[r²SCAN] B2 ScMg, ε_[110] = +2%, uniaxial (remark: without LO-TO splitting): top zone-centre optical mode = 272 cm-1
[r²SCAN] trigonal GaIn3P4 [P3m1, no. 156], +2% [1-100] uniaxial strain, lateral dimensions fixed: total energy per atom referenced to zero strain = 3.654 meV/atom, uniaxial stress (tension positive) = 2.403 GPa
[GGA-PBE] MoSnS4, 2D sheet: formation enthalpy = -0.31 eV atom⁻¹
[GGA-PBEsol] NbMo2 [P-3m1], +3.6% biaxial strain in the (0001) plane, other dimensions held: density of states within about 0.2 eV of the Fermi energy = 0.574 states/eV per atom, average band velocity magnitude at E_F = 7.035 10⁵ m/s, total energy per atom referenced to zero strain = 63.24 meV/atom, average in-plane normal stress (+ tensile, − compressive) = 16.50 GPa
[GGA-PBE] RuPt4 [I4/mmm], +1.5% biaxial strain in the (001) plane, other dimensions held: average in-plane normal stress (+ tensile, − compressive) = 7.890 GPa
[PET-OMat-S+D3(BJ) (machine-learned potential)] rhombohedral GaS [R3m, no. 160]: V/N = 21.4 Å³/atom [lab value: GaS (P63/mmc): volume = 21.57 Å³/atom (diffraction)]
[PBE0] LiCuIBr [R3m]: calculated VBM–CBM gap = 3.60 eV
[r²SCAN] tetragonal ZrPbO3 [P4mm, no. 99]: calculated VBM–CBM gap = 2.57 eV
[GGA-PBEsol] MnFePdNi [Pmmm]: density of states within about 0.2 eV of the Fermi energy = 1.006 states/eV per atom, spin polarization near the Fermi level = -56.68 %, maximum spin magnetic moment on a single atom = 3.429 Bohr magnetons
[GW (G0W0@PBE)] tetragonal NbInO4 [P-4m2, no. 115], at 6 GPa: calculated VBM–CBM gap = 3.04 eV
[GGA-PBE] rhombohedral AlBAs2 [R3m, no. 160], ε_[1-100] = +2.4%, uniaxial: calculated VBM–CBM gap = 0.24 eV
[PET-OMat-S (machine-learned potential)] rhombohedral Al2CoNi [R3m, no. 160] (remark: without LO-TO splitting): top zone-centre optical mode = 372 cm-1
[PET-OMat-S (machine-learned potential)] In2AlGaO6 [R-3], at 15 GPa: V/N = 10.0 Å³/atom
[PBE+U] melilite-type FeBa2Ge2O7: formation enthalpy = -2.55 eV atom⁻¹
[GFN1-xTB (tight binding)] GaAl5P3As3 [Cm]: bulk modulus = 67 GPa
[GGA-PBE] MgCuPCl [Pmm2], at 6 GPa: longest Mg bond length in the first coordination shell = 2.415 Å, relative volume variation = -14.07 %
[r²SCAN] rhombohedral Na5F3Cl2 [R-3m, no. 166], at 3 GPa: lattice parameter a = 3.474 Å, lattice parameter c = 42.12 Å, volumetric mass density = 2.749 g/cm³, average nearest-neighbor distance ⟨d_NN⟩ = 2.397 Å
[GGA-PBE] tetragonal MoWO6 [P4/mmm, no. 123], at 6 GPa (remark: without LO-TO splitting): top zone-centre optical mode = 1012 cm-1
[MACE-MPA-0 (machine-learned potential)] tetragonal NiPtCo6Fe6 [P4mm, no. 99]: V/N = 11.9 Å³/atom
[r²SCAN] BaSrHfNbO6 [F-43m]: formation enthalpy = -3.33 eV atom⁻¹
[revPBE+U] rhombohedral CrAgTe2 [R3m, no. 160], (0001) biaxial strain, ε = +3%: maximum spin magnetic moment on a single atom = 3.700 Bohr magnetons
[GGA-PBEsol] tetragonal Zn2Mg3Se5 [I4/mmm, no. 139]: bulk modulus = 71 GPa
[GW (G0W0@PBE)] cubic CsPbF3 [Pm-3m]: calculated VBM–CBM gap = 4.43 eV
[LDA] MgZrO3 [P4mm]: V/N = 13.3 Å³/atom